Ga2NAs [P-4m2], +3% shear strain between [110] and [001] by hybrid DFT (HSE06) => theoretical minimum vertical band gap 0.564 eV, strain energy E_s 3.633 meV/atom, shear stress τ 2.354 GPa
BaAuInGa2 [Imm2] by vdW-DF-cx => formation energy -0.6 eV per atom
SnGe7C2 [I-4m2], +2% biaxial strain in the (100) plane by DFT-PBEsol => lowest zone-center optical phonon frequency (negative if imaginary) 27.58 cm^-1
Hg8S6TeSe [Pm] by DFT (LDA) (remark: doubtful: it includes the strain energy of another functional's geometry) => formation energy -0.2 eV per atom
orthorhombic GeSe by vdW-DF-cx => average volume per atom 23 Å³/atom [experimental value: volume = 22.91 Å³/atom (diffraction)]
ordered Cs0.5Rb0.5CdP [P-3m1], on the lattice of CsKCd2P2 by DFT-PBEsol => theoretical minimum vertical band gap 0.404 eV
Fe2CoIr6 [P-31m] by DFT-PBEsol => net magnetization 0.7 Bohr magnetons per atom
ordered ZnSe0.125Te0.875 [P-42m] by PET-MAD-S 1.6 (machine-learned potential) => formation energy -0.6 eV per atom
PbSnSi2CGe3 [Cm] by DFT (LDA) => near-Fermi-level density of states (DOS, window half-width ≈ 0.4 eV) 0.149 states/eV per atom
Zn2CdBe3Te6 [P3m1] by OFR2 => average volume per atom 26 Å³/atom
ordered Ba0.5Sr0.5In [P4/mmm] by DFT-PBEsol => ρ_0λ averaged over transport directions 18.43 10⁻¹⁶ Ω m², (ρλ)_ab 15.03 10⁻¹⁶ Ω m², product of resistivity and electron mean free path along the c direction 33.59 10⁻¹⁶ Ω m², Poisson's ratio (Voigt–Reuss–Hill average) 0.256, v_L (polycrystal) 3.069 km/s, v_t (polycrystal) 1.758 km/s
CuCo7 [Fm-3m] by DFT-PBEsol => average volume per atom 11 Å³/atom